YCd4O(BO3)3 (Cm): theory against experiment

Volume. Calculations give 11.97 Å³/atom with optB86b-vdW, 11.67 Å³/atom with HSE06+D3, 11.94 Å³/atom with vdW-DF3-opt2, 11.85 Å³/atom with vdW-DF-cx, 11.93 Å³/atom with PBE0, 12.3 Å³/atom with B3LYP, 11.79 Å³/atom with r2SCAN+D3, 11.37 Å³/atom with DFT (LDA), 11.94 Å³/atom with hybrid DFT (HSE06), 12.3 Å³/atom with rVV10, 11.78 Å³/atom with DFT-PBEsol, 12.3 Å³/atom with DFT-PBE, 12.05 Å³/atom with PBE+D3 and 11.9 Å³/atom with DFT (r2SCAN). Experiment gives 11.94 Å³/atom (293 K, diffraction).